Computed values

With DFT (r2SCAN), we obtain for Ti3MoGa2 (Cmmm) an enthalpy of formation of -0.49 eV per atom.
Experiment gives NaHF2 (R-3m) a formation enthalpy of -920.5 kJ/mol (298.15 K, evaluated thermochemical table). Calculations on sodium bifluoride (I4/mcm) with DFT (r2SCAN) yield an enthalpy of formation of -2.37 eV per atom.
Calculations on CsNa2Cu3As2 (R-3m) with DFT (r2SCAN) yield an enthalpy of formation of -0.39 eV per atom.
With DFT (r2SCAN), we obtain for IrAu2Zn6 (C2/m) an enthalpy of formation of -0.24 eV per atom.
With DFT (r2SCAN), we obtain for Ca2Pt2Ga3Ge (Cm) an enthalpy of formation of -0.83 eV per atom.
Calculations on CuFeF6 (Fm-3m) with r2SCAN+U yield an enthalpy of formation of -2.14 eV per atom.
With r2SCAN+rVV10, we obtain for TiH2Te2 (C2/m) an enthalpy of formation of -0.47 eV per atom.
Calculations on AlCrF6 (Fm-3m) with r2SCAN+U yield an enthalpy of formation of -3.44 eV per atom.
When DyFeO3 (Pnma) is measured, the formation enthalpy is -1379 kJ/mol (compiled experimental thermochemistry). With r2SCAN+U, we obtain for dysprosium orthoferrite (Pnma) an enthalpy of formation of -2.90 eV per atom.
Calculations on CaCuAlGe2 (I-4m2) with DFT (r2SCAN) yield an enthalpy of formation of -0.38 eV per atom.
Calculations on Mg5PdCu4 (P4/mmm) with DFT (r2SCAN) yield an enthalpy of formation of -0.19 eV per atom.
Calculations on LiLuSe2 (R-3m) with DFT (r2SCAN) yield an enthalpy of formation of -1.91 eV per atom.
With r2SCAN+rVV10, we obtain for RbEuZnS3 (Cmcm) an enthalpy of formation of -1.56 eV per atom.
With DFT (r2SCAN), we obtain for V4Cr3Pt (P4/mmm) an enthalpy of formation of -0.19 eV per atom.
With r2SCAN+U, we obtain for Sr3LaMn2Ti2O12 (P1) an enthalpy of formation of -3.12 eV per atom.
With r2SCAN+U, we obtain for Sr2LaCu3O6 (P4/mmm) an enthalpy of formation of -2.15 eV per atom.
With DFT (r2SCAN), we obtain for SrNi2PH (Cmcm) an enthalpy of formation of -0.67 eV per atom.
Calculations on Sc3Ga4 (I4/mmm) with DFT (r2SCAN) yield an enthalpy of formation of -0.61 eV per atom.
With DFT (r2SCAN), we obtain for Sc3Bi (I4/mmm) an enthalpy of formation of -0.41 eV per atom.
With DFT (r2SCAN), we obtain for Ag2Zn2Ga5 (P-1) an enthalpy of formation of 0.07 eV per atom.
Calculations on BaCa2YPd (P4/mmm) with DFT (r2SCAN) yield an enthalpy of formation of -0.28 eV per atom.
With r2SCAN+rVV10, we obtain for Ba2C2I (P-1) an enthalpy of formation of -0.79 eV per atom.
With DFT (r2SCAN), we obtain for Y2ScAgC (P4/mmm) an enthalpy of formation of -0.37 eV per atom.
Calculations on Zr4PdZn (P4/mmm) with DFT (r2SCAN) yield an enthalpy of formation of -0.36 eV per atom.
With r2SCAN+rVV10, we obtain for Na6TlBr8 (Fm-3m) an enthalpy of formation of -1.55 eV per atom.
Calculations on Cu5(NH3)4(CN)6 (P2_1/c) with r2SCAN+rVV10 yield an enthalpy of formation of -0.03 eV per atom.
Calculations on CsRbGd2Te4 (P-6m2) with r2SCAN+rVV10 yield an enthalpy of formation of -1.64 eV per atom.
With r2SCAN+rVV10, we obtain for TlLa2CuS4 (Cmcm) an enthalpy of formation of -1.71 eV per atom.
Calculations on LaCo2In5 (Immm) with DFT (r2SCAN) yield an enthalpy of formation of -0.18 eV per atom.
Calculations on ScTaV2O6 (R3) with r2SCAN+U yield an enthalpy of formation of -3.00 eV per atom.
Calculations on Na5AuSb2 (R-3m) with r2SCAN+rVV10 yield an enthalpy of formation of -0.52 eV per atom.
Calculations on ZrNbC2 (P4/mmm) with DFT (r2SCAN) yield an enthalpy of formation of -0.81 eV per atom.